{"compound": "Pt3Zn intermetallic", "space_group": "P4/mmm", "method": "PBEsol", "formation enthalpy [eV atom⁻¹]": -0.27}
{"compound": "lanthanum gallium carbide La3GaC", "space_group": "Pm-3m", "system": "in the unit cell of Gd3GaC", "method": "PBEsol", "calculated bandgap [eV]": 0.00}
{"compound": "Ti3Mo2Pt intermetallic", "space_group": "P4/mmm", "method": "optPBE-vdW", "lowest optical-branch frequency at the BZ center (negative for an imaginary mode) [cm^-1]": 63.00}
{"compound": "BaCaZnSb2", "space_group": "Cmc21", "method": "HSE06", "calculated bandgap [eV]": 0.58}
{"compound": "Ag2HgSnSTe3", "space_group": "Cm", "method": "LDA", "remark": "without LO-TO splitting", "maximum zone-center phonon frequency (no LO-TO splitting) [cm^-1]": 290}
{"compound": "CuTeF6", "space_group": "Fm-3m", "method": "SevenNet-0 (machine-learned potential)", "lowest optical-branch frequency at the BZ center (negative for an imaginary mode) [cm^-1]": -33.49}
{"compound": "calcium magnesium indium nitride CaMg2In2N4", "space_group": "Cm", "method": "PBEsol", "incompressibility [GPa]": 104}
{"compound": "KTaO3", "space_group": "Pm-3m", "system": "started as Pm-3m", "method": "DSH", "calculated bandgap [eV]": 4.38, "measured": "band gap = 3.6 eV (n-type)"}
{"compound": "PtZn3 intermetallic", "space_group": "P4/mmm", "method": "r2SCAN", "a-axis lattice constant [angstrom]": 2.893, "c-axis lattice parameter [angstrom]": 6.834, "crystal density [g/cm3]": 11.36, "average nearest-neighbour interatomic distance [angstrom]": 2.655, "average distance from Zn to its 12 nearest neighbors [angstrom]": 2.746}
{"compound": "hafnium zirconium niobium telluride HfZrNbTe6", "space_group": "P3m1", "method": "rVV10", "c33 [GPa]": 44.44, "c44 [GPa]": 16.65, "Poisson's ratio (Voigt–Reuss–Hill average)": 0.231}
{"compound": "sodium gold sulfide Na3AuS2", "space_group": "R-3c", "method": "PET-OMat-S (machine-learned potential)", "V/N [Å³/atom]": 24.0, "measured": "volume = 23.31 Å³/atom (diffraction)"}
{"compound": "Ag3AlGa2Se6", "space_group": "P31m", "method": "HSE06", "formation enthalpy [eV atom⁻¹]": -0.49}
{"compound": "alpha-oxygen (O)", "system": "pressurized to 1.5 GPa", "method": "r2SCAN+D3(BJ)", "remark": "without LO-TO splitting", "maximum zone-center phonon frequency (no LO-TO splitting) [cm^-1]": 1643}
{"compound": "Cl2 I1 Li1", "space_group": "P63/mmc", "method": "PBEsol+D4", "remark": "doubtful", "static k value": 11.2}
{"compound": "Hf3Zr3Rh4Cu2", "space_group": "I4/mmm", "method": "LDA", "N(E) within ~0.4 eV of E_F [states/eV per atom]": 0.829}
{"compound": "ordered Ge0.25Sn0.75Te0.75Se0.25", "space_group": "Amm2", "method": "PET-OMAD-S (machine-learned potential)", "remark": "without LO-TO splitting", "maximum zone-center phonon frequency (no LO-TO splitting) [cm^-1]": 153}